Simulation summary

We ran PBE on CrMo2WN4 [#156] (remark: doubtful) and found that its near-Fermi-level density of states (DOS, window half-width ≈ 0.2 eV) is 0.492 states/eV per atom.
We ran PBE on ordered Hf0.5Zr0.25Ti0.25Si [#6] and found that its near-Fermi-level density of states (DOS, window half-width ≈ 0.2 eV) is 0.253 states/eV per atom.
When CoFeSr2O6 [#225] is calculated with r²SCAN, the near-Fermi-level density of states (DOS, window half-width ≈ 0.2 eV) is 0.421 states/eV per atom, the spin polarisation near the Fermi level is -64.99 % and the largest local spin magnetic moment μ_spin is 2.989 μ_B.
When Ni3PtCo3 [#160] (+2% uniaxial deformation along [0001]) is calculated with revPBE, the near-Fermi-level density of states (DOS, window half-width ≈ 0.2 eV) is 1.235 states/eV per atom, the spin polarisation near the Fermi level is -73.86 % and the largest local spin magnetic moment μ_spin is 1.722 μ_B.
When ordered Sn0.1Ge0.7Si0.2 [#160] (+2% biaxial (0001) strain at constant perpendicular cell length) is calculated with GFN1-xTB (tight binding), the near-Fermi-level density of states (DOS, window half-width ≈ 0.2 eV) is 0.044 states/eV per atom.
We ran SCAN on SnZn2Cd [#216] (remark: doubtful) and found that its near-Fermi-level density of states (DOS, window half-width ≈ 0.2 eV) is 0.331 states/eV per atom.
When L12 FePt3 [Pm-3m] is calculated with PBEsol (remark: not the ground state; doubtful), the near-Fermi-level density of states (DOS, window half-width ≈ 0.2 eV) is 1.155 states/eV per atom.
We ran rev-vdW-DF2 on VSeTe [#187] and found that its near-Fermi-level density of states (DOS, window half-width ≈ 0.2 eV) is 0.687 states/eV per atom, its spin polarisation near the Fermi level is -24.11 % and its largest local spin magnetic moment μ_spin is 0.806 μ_B.
We ran SCAN on Si3GeSn2 [Imm2] (-1.6% uniaxial strain along [001]) and found that its near-Fermi-level density of states (DOS, window half-width ≈ 0.2 eV) is 0.047 states/eV per atom, its strain energy is 1.794 meV atom⁻¹ and its uniaxial stress (+ tensile, − compressive) is -1.413 GPa.
We ran LDA on CuGaSeTe [P-6m2] and found that its near-Fermi-level density of states (DOS, window half-width ≈ 0.2 eV) is 0.221 states/eV per atom.
When Ga2HfCo2 [#139] is calculated with TPSS, the near-Fermi-level density of states (DOS, window half-width ≈ 0.2 eV) is 0.490 states/eV per atom.
We ran PBEsol on Co6FeMn [#123] (remark: doubtful) and found that its near-Fermi-level density of states (DOS, window half-width ≈ 0.2 eV) is 1.464 states/eV per atom, its spin polarisation near the Fermi level is -17.56 % and its largest local spin magnetic moment μ_spin is 2.553 μ_B.
When AlMn3C [#221] is calculated with LDA, the near-Fermi-level density of states (DOS, window half-width ≈ 0.2 eV) is 0.805 states/eV per atom, the spin polarisation near the Fermi level is -18.02 % and the largest local spin magnetic moment μ_spin is 0.996 μ_B. Measurements on it find an ordered moment of 1.25 μB (perovskite type, for Mn).
When Sn3InAu [#9] (-1.5% uniaxial deformation along [001]) is calculated with revPBE, the near-Fermi-level density of states (DOS, window half-width ≈ 0.2 eV) is 0.409 states/eV per atom.
We ran PBE on cinnabar-phase HgSe and found that its near-Fermi-level density of states (DOS, window half-width ≈ 0.2 eV) is 0.393 states/eV per atom.
When ZrNb4N5 [#166] (lattice parameters set to Nb4TaN5 values) is calculated with AM05, the near-Fermi-level density of states (DOS, window half-width ≈ 0.2 eV) is 0.450 states/eV per atom.
When NbInS4 [#187] (+2% uniaxial deformation along [11-20]) is calculated with PBE+D3(BJ), the near-Fermi-level density of states (DOS, window half-width ≈ 0.2 eV) is 1.008 states/eV per atom, the strain energy is 1.673 meV atom⁻¹ and the uniaxial stress (+ tensile, − compressive) is 1.341 GPa.
When Sn2SbAuTe5 [P3m1] is calculated with LDA, the near-Fermi-level density of states (DOS, window half-width ≈ 0.2 eV) is 0.555 states/eV per atom.
We ran r²SCAN on Fe2PtNi [Pmm2] and found that its near-Fermi-level density of states (DOS, window half-width ≈ 0.2 eV) is 0.627 states/eV per atom, its ⟨vF⟩ is 4.026 10⁵ m/s, its spin polarisation near the Fermi level is -54.62 % and its largest local spin magnetic moment μ_spin is 3.157 μ_B.
When Ti3W [#166] is calculated with WC, the near-Fermi-level density of states (DOS, window half-width ≈ 0.2 eV) is 1.810 states/eV per atom and the ⟨vF⟩ is 2.786 10⁵ m/s.
When PdPbO2 [#74] (+1.5% uniaxial deformation along [001]) is calculated with PBE (remark: doubtful), the near-Fermi-level density of states (DOS, window half-width ≈ 0.2 eV) is 0.058 states/eV per atom.
We ran r²SCAN on ordered Ta0.5Nb0.5As0.25P0.75 [#5] (uniaxial strain ∥ [100]: +2%, transverse dimensions constant) (remark: doubtful) and found that its near-Fermi-level density of states (DOS, window half-width ≈ 0.2 eV) is 0.095 states/eV per atom.
We ran LDA on V2O5 [#139] and found that its near-Fermi-level density of states (DOS, window half-width ≈ 0.2 eV) is 0.303 states/eV per atom.
When Cr [#229] is calculated with r²SCAN, the near-Fermi-level density of states (DOS, window half-width ≈ 0.2 eV) is 0.600 states/eV per atom, the ⟨vF⟩ is 5.662 10⁵ m/s, the Voigt–Reuss–Hill shear modulus is 140.8 GPa, the isotropic Young's modulus in the Voigt–Reuss–Hill (VRH) scheme is 361.6 GPa, the elastic stiffness c11 is 542.8 GPa and the elastic stiffness c12 is 147.6 GPa. Experiment gives Cr (Im-3m) a shear modulus of 115.4 GPa, a Young's modulus of 279 GPa (293 K), a C11 of 339.8 GPa (bcc, 298 K) and a C12 of 67.8 GPa (single crystal, 300 K).
When Cd4As2Se [#187] is calculated with rVV10, the near-Fermi-level density of states (DOS, window half-width ≈ 0.2 eV) is 0.096 states/eV per atom.
When AlGaCO [#156] (uniaxial strain ∥ [0001]: +3.6%, transverse dimensions constant) is calculated with PBE+D3(BJ), the near-Fermi-level density of states (DOS, window half-width ≈ 0.2 eV) is 0.092 states/eV per atom.
When AuCoNbY [#38] (uniaxial strain ∥ [001]: +1.5%, transverse dimensions constant) is calculated with r²SCAN, the near-Fermi-level density of states (DOS, window half-width ≈ 0.2 eV) is 0.460 states/eV per atom, the ⟨vF⟩ is 3.833 10⁵ m/s, the strain energy is 1.411 meV atom⁻¹ and the uniaxial stress (+ tensile, − compressive) is 1.863 GPa.
When MoPF [#187] is calculated with vdW-DF, the near-Fermi-level density of states (DOS, window half-width ≈ 0.2 eV) is 0.969 states/eV per atom and the spin polarisation near the Fermi level is 35.08 %.
We ran PBEsol on ordered Hf0.25Zr0.75N [#12] and found that its near-Fermi-level density of states (DOS, window half-width ≈ 0.2 eV) is 0.306 states/eV per atom.
We ran r²SCAN on CdIn [P-6m2] and found that its near-Fermi-level density of states (DOS, window half-width ≈ 0.2 eV) is 0.425 states/eV per atom.
When Ga4N2PAs [#156] (+1.5% uniaxial deformation along [0001]) is calculated with r²SCAN, the near-Fermi-level density of states (DOS, window half-width ≈ 0.2 eV) is 0.069 states/eV per atom.
When ordered Ba0.75Ca0.25 [#194] is calculated with LDA, the near-Fermi-level density of states (DOS, window half-width ≈ 0.2 eV) is 1.768 states/eV per atom.